Calculated properties

Calculations on Ga₃In₅P₄As₄ [R3m, no. 160] with r2SCAN meta-GGA yield an a of 4.129 Å, a c lattice constant of 81.17 Å, a crystal density of 5.016 g/cm3 and an average nearest-neighbor distance of 2.496 Å. Calculations on In5N4P [R3m] (+1% uniaxial strain along [11-20]) with r2SCAN meta-GGA yield an a of 3.635 Å, a c lattice constant of 45.40 Å, a crystal density of 6.294 g/cm3, an average nearest-neighbor distance of 2.199 Å, a smallest first-neighbour distance of nitrogen of 2.148 Å and a maximum first-shell bond length around nitrogen of 2.216 Å. Calculations on Ga₂Ag₇ [P3̄m1, no. 164] with r²SCAN-L yield a density of states N(E) averaged over approximately E_F ± 0.2 eV of 0.285 states/eV per atom. With DFT-LDA, we obtain for fcc Ag (+1.5% biaxial strain parallel to (111), zero out-of-plane strain) a theoretical band gap of 0.0 eV. Measurements on unstrained Ag (Fm-3m) find a band gap of 0 eV (a metal, no gap). Calculations on H4ZnO2F2 [C2/m] with r²SCAN+rVV10 yield a theoretical lowest direct bandgap of 5.191 eV. With r2SCAN meta-GGA, we obtain for Pd₅Ni₇Ti₂Sc₂ [I4̄2m, no. 121] ((001) biaxial strain, ε = -3%) an a of 5.156 Å, a c lattice constant of 15.65 Å, a crystal density of 9.009 g/cm3, an average nearest-neighbor distance of 2.565 Å, a smallest first-neighbour distance of nickel of 2.551 Å and a maximum first-shell bond length around nickel of 2.742 Å. Calculations on Cu₄CoNb [F4̄3m, no. 216] ((001) biaxial strain, ε = +3%) with HSEsol yield an energy difference ΔE with respect to the unstrained lattice of 21.18 meV/atom and an average in-plane normal stress (+ tensile, − compressive) of 8.971 GPa. With SevenNet-l3i5 (machine-learned potential), we obtain for Pt₈Nb₃Zr [Immm, no. 71] (remark: without LO-TO splitting) a highest-frequency Γ mode without LO–TO splitting of 200 cm-1.